Computed values

orthorhombic MgZr$_2$N$_3$ (Pnma, No. 62) was studied in DFT-r2SCAN, where its calculated band gap equals 0.00 eV. Within r2SCANh, monoclinic TlAg$_7$Ga$_8$O$_{16}$ (C2/m, No. 12) is found to have a calculated band gap of 1.96 eV. SrAlSiN3 (P21) was studied in DFT-HSE06, where its calculated band gap equals 4.61 eV. triclinic BiTeSe$_3$ (P1, No. 1) was studied in DFT-HSE06, where its calculated band gap equals 0.63 eV. NiRh2Te2 (Ibam) was studied in DFT-r2SCAN, where its calculated band gap equals 0.00 eV. Within DFT-HSE06, orthorhombic LiNiAsO$_4$ (Imma, No. 74) is found to have a calculated band gap of 4.68 eV. Within DFT-HSE06, monoclinic dithallium triselenide (Tl$_2$Se$_3$) (C2/c, No. 15) is found to have a calculated band gap of 1.11 eV. Within DFT-HSE06, Ba8HfTi7O24 (I4mm) is found to have a calculated band gap of 3.35 eV. Within r2SCAN+rVV10, NbMn2P12 (C2/c) is found to have a calculated band gap of 0.21 eV. rhombohedral MgGe(BO$_3$)$_2$ (R-3, No. 148) was studied in r2SCAN+U, where its calculated band gap equals 5.39 eV. Within DD-RSH-CAM with spin-orbit coupling, orthorhombic SrGeSe$_2$ (Pmc2$_1$, No. 26) is found to have a calculated band gap of 1.20 eV. Within r2SCAN+rVV10, cubic CuV$_2$Te$_4$ (Fd-3m, No. 227) is found to have a calculated band gap of 0.00 eV. monoclinic SiSeS (P2$_1$/c, No. 14) was studied in r2SCAN+D4, where its calculated band gap equals 2.97 eV. Within DFT-HSE06, rhombohedral CoSnF$_6$ (R-3, No. 148) is found to have a calculated band gap of 4.09 eV. 4H-carborundum was studied in DD-r2SCANH, where its calculated band gap equals 3.49 eV. In the lab, SiC (P63mc) shows a band gap of 3.26 eV (4H, indirect). Within DFT-r2SCAN, rhombohedral Al4C3 (R-3m) is found to have a calculated band gap of 1.69 eV. When it is measured, the band gap is 2.0 eV (approximate value). Within DD-RSH-CAM with spin-orbit coupling, α-cristobalite germanium(IV) oxide is found to have a calculated band gap of 8.19 eV. When GeO2 (rutile, P42/mnm) is measured, the band gap is 4.68 eV. tetragonal Li$_2$CdSnTe$_4$ (I-4, No. 82) was studied in r2SCAN+rVV10, where its calculated band gap equals 1.39 eV. Within DFT-HSE06, monoclinic Ag$_2$CdGeS$_4$ (Pc, No. 7) is found to have a calculated band gap of 2.04 eV. Measurements on Ag2CdGeS4 (Pna21) find a band gap of 2.32 eV (UV/vis/NIR diffuse reflectance). monoclinic Ag$_{15}$PbCdIn$_{15}$Se$_{16}$S$_{16}$ (C2, No. 5) (NM calculation) was studied in HSEsol, where its calculated band gap equals 0.82 eV. Within DFT-r2SCAN, orthorhombic Y$_3$Pt$_2$Ga$_9$ (Immm, No. 71) is found to have a calculated band gap of 0.00 eV. scheelite-type BaMoO4 (I41/a) was studied in DFT-HSE06, where its calculated band gap equals 5.73 eV. In the lab, BaMoO4 (I41/a) shows an optical gap of 4.5 eV (scheelite, powder, ball-milled 5 h at 500 rpm, crystallite size 24 nm, UV-Vis absorption). Within DFT-HSE06, orthorhombic BaGeN$_2$ (Pbca, No. 61) is found to have a calculated band gap of 3.81 eV. tetragonal Mg$_{16}$Co$_{15}$PbGe$_{16}$ (I-42m, No. 121) was studied in DFT-r2SCAN, where its calculated band gap equals 0.00 eV. Within DFT-HSE06, tetragonal In$_2$SeS$_2$ (I4$_1$/amd, No. 141) is found to have a calculated band gap of 1.29 eV. Within HSE06 with spin-orbit coupling, pilsenite (Bi$_4$Te$_3$) is found to have a calculated band gap of 0.00 eV. Within DFT-HSE06, hexagonal ordered Rb$_{0.5}$K$_{0.5}$Te (P-62m, No. 189) is found to have a calculated band gap of 1.17 eV. Within GW (G0W0 from r2SCAN), monoclinic wolframite scandium orthoniobate (start: r²SCAN) is found to have a calculated band gap of 5.57 eV. In experiments on it, the optical gap is 4.8 eV (from a fit with excitons, not a Tauc plot, at room temperature, by diffuse reflectance, on a powder). BeGa2S4 (I-4) was studied in DD-r2SCANH with spin-orbit coupling, where its calculated band gap equals 4.40 eV. Within r2SCAN+rVV10, orthorhombic Fr$_3$As$_2$Cl$_9$ (Pnma, No. 62) is found to have a calculated band gap of 2.76 eV. Within DFT-r2SCAN, BaMg2Ag3 (Cmcm) is found to have a calculated band gap of 0.00 eV. Within DFT-HSE06, monoclinic Ag$_2$Al$_2$TeS$_3$ (C2, No. 5) is found to have a calculated band gap of 2.62 eV.